Calculated properties

compound, space group, system, functional, remark, result, lab value
SnSi7, Cm, -, DFT (PBEsol), -, density ρ 3.033 g/cm^3; mean distance to the closest neighbouring atom 2.378 Å; a 14.62 Å; lattice parameter b 3.917 Å; c 6.795 Å; angle between the a and c axes of the conventional cell 117.5 degrees, -
cubic PbSbO3, Pm-3m, -, DFT (PBE), -, density ρ 8.271 g/cm^3; mean distance to the closest neighbouring atom 2.290 Å; a 4.230 Å; mean distance d_avg of the 12 nearest atoms from the Pb site 2.991 Å, -
monoclinic GeC (germanium carbide), Cm, uniaxially strained by +1.2% along [010], DFT (PBEsol), -, a 10.11 Å; lattice parameter b 2.972 Å; c 6.888 Å; density ρ 5.668 g/cm^3; mean distance to the closest neighbouring atom 1.855 Å; shortest center-to-vertex distance in the Ge coordination polyhedron 1.938 Å, -
PbSi2C2Sn, P3m1, -, DFT (LDA), -, D(E) averaged from about 0.2 eV below to about 0.2 eV above EF 0.317 states/eV per atom, -
cubic ZnCo2Se4, Fd-3m, -, DFT (PBE), -, average volume per atom 19 Å³/atom, -
MoPt2-type VPt2, -, -, DFT (PBEsol), without LO-TO splitting, highest optical phonon frequency at Γ 233 cm⁻¹, -
rhombohedral HfNb4C2N3, R-3m, -, PET-MAD-S 1.6 (machine-learned potential), -, bulk elastic modulus 253 GPa, -
monoclinic ordered Ga0.25Al0.75P0.75As0.25, Cm, (001)-plane biaxial strain: -1%, HSE06@PBE, -, computed band gap Eg 2.0 eV, -
TiGe, F-43m, -, GW (G₀W₀@PBE), -, "computed direct gap Eg,dir 0.411 eV", -
trigonal MoNbN2, P3m1, pressure: 10 GPa, DFT (LDA), -, D(E) averaged from about 0.4 eV below to about 0.4 eV above EF 0.403 states/eV per atom, -
rock-salt SnTe, Fm-3m, -1% biaxial strain in the (110) plane, PBE+SOC, -, average volume per atom 33 Å³/atom, unstrained SnTe (Fm-3m): volume = 31.45 Å³/atom (diffraction)
wurtzite Si0.5Ge0.5, -, (0001)-plane biaxial strain: +1%, hybrid DFT (HSE06), -, "computed direct gap Eg,dir 0.941 eV", -
YAlO3, R-3, at 4 GPa, revPBE, -, average volume per atom 11 Å³/atom, YAlO3 (P63/mmc) at ambient pressure: volume = 12.34 Å³/atom (diffraction)
tetragonal AgBiSe2 (silver bismuth selenide), P4/mmm, -, DFT (PBE), doubtful, avg. Fermi velocity vF 3.638 10⁵ m/s, -
rhombohedral ordered Ge0.25Si0.75, R3m, -, DFT (PBEsol), -, computed band gap Eg 0.5 eV, -
cinnabar-type mercury selenide, P3_121, (10-10)-plane biaxial strain: +3%, HSE06@PBE, -, "computed direct gap Eg,dir 1.192 eV", unstrained HgSe (F-43m): band gap = 0.0 eV (zero-gap material)
hexagonal lithium phosphide, P6_3/mmc, (0001)-plane biaxial strain: +3%, DFT (r2SCAN), -, average volume per atom 15 Å³/atom, "unstrained Li3P (P63/mmc): volume = 14.63 Å³/atom (167 K, diffraction)"
W3MoS5Se3, Pm, -, rev-vdW-DF2, -, average volume per atom 19 Å³/atom, -
cubic PbS (lead sulfide), Fm-3m, fixed PbSe cell, GW (G₀W₀@PBE), -, computed band gap Eg 1.1 eV, unstrained PbS (Fm-3m): band gap = 0.42 eV (300 K)
monoclinic ordered Ga1.5Al0.5O3, Cm, pressure: 4 GPa, HSE06@PBE, -, computed band gap Eg 4.4 eV, "Ga1.5Al0.5O3 (alloy, monoclinic beta, C2/m): band gap = 5.15 eV (film, XPS energy loss onset)"
D022 VNi3, I4/mmm, pressure: 16 GPa, revTPSS, -, D(E) averaged from about 0.2 eV below to about 0.2 eV above EF 0.629 states/eV per atom; avg. Fermi velocity vF 2.858 10⁵ m/s, -
rhombohedral AgAlC2O6, R-3, -, BLYP, -, conduction-band effective mass 1.12 m₀, -
GeSe, -, "sheet, +1% biaxial strain in its plane", DFT (LDA), -, mean distance to the closest neighbouring atom 2.486 Å; thickness d from the bottommost to the topmost atom 2.600 Å; shortest center-to-vertex distance in the Ge coordination polyhedron 2.486 Å; maximum distance from Ge to its first-shell neighbors 2.650 Å, -
trigonal TaCrAlC, P-3m1, -, DFT (r2SCAN), -, D(E) averaged from about 0.2 eV below to about 0.2 eV above EF 0.389 states/eV per atom, -